Calculated properties

With r²SCAN, we obtain for a W substitutional on Ru in ruthenium oxide (space group Pa-3) (site fraction 1/8) an a of 4.861 angstrom, an average of the 6 shortest interatomic distances from the doping site of 1.946 angstrom and a lattice volume change on a per-atom basis of 1.406 %.
Calculations on Ge2Sn3 (space group C2) with r²SCAN yield an a of 6.211 angstrom, a lattice parameter b of 31.22 angstrom and a c of 4.389 angstrom.
Calculations on a W substitutional on Cr in Co3Cr (space group Pm-3m) (site fraction 1/8) with PBEsol yield an a of 3.459 angstrom, an average of the 12 shortest interatomic distances from the doping site of 2.488 angstrom and a lattice volume change on a per-atom basis of 1.201 %.
Calculations on an As substitutional on P (site 1 of 2) in O8P2W (space group C2/m) (doped with 25% arsenic) with r2SCAN+rVV10 yield an a of 15.33 angstrom, a lattice parameter b of 5.179 angstrom, a c of 6.996 angstrom, an average of the 4 shortest interatomic distances from the doping site of 1.687 angstrom and a lattice volume change on a per-atom basis of 1.641 %.
Calculations on a Zn substitutional on Ge in GeMn2Pt (space group P4/mmm) (site fraction 1/8) with r²SCAN yield an a of 3.924 angstrom, a c of 3.845 angstrom, an average of the 12 shortest interatomic distances from the doping site of 2.743 angstrom and a lattice volume change on a per-atom basis of -0.908 %.
With HSE06, we obtain for a S substitutional on N (next to 1 Ge and 2 Si) in GeN2OSi (space group Pmm2) (site fraction 1/16) an a of 2.992 angstrom, a lattice parameter b of 9.102 angstrom, a c of 4.847 angstrom, an average of the 3 shortest interatomic distances from the doping site of 2.378 angstrom and a lattice volume change on a per-atom basis of 2.047 %.
Calculations on an Ag substitutional on Mo in γ-molybdenum monocarbide (space group P-6m2) (site fraction 1/18) with r²SCAN yield an a of 2.927 angstrom, a c of 2.821 angstrom, an average of the 6 shortest interatomic distances from the doping site of 2.345 angstrom and a lattice volume change on a per-atom basis of 0.852 %.
With r²SCAN, we obtain for HgK4P2 (space group R-3m) an a of 5.654 angstrom, a c of 27.13 angstrom, a crystal density of 2.778 g/cm³, a mean nearest-neighbour distance of 2.913 angstrom and a shortest interatomic distance of 2.395 angstrom. Experimentally, HgK4P2 (R-3m) has a = 5.671 Å (single crystal, single-crystal X-ray diffraction).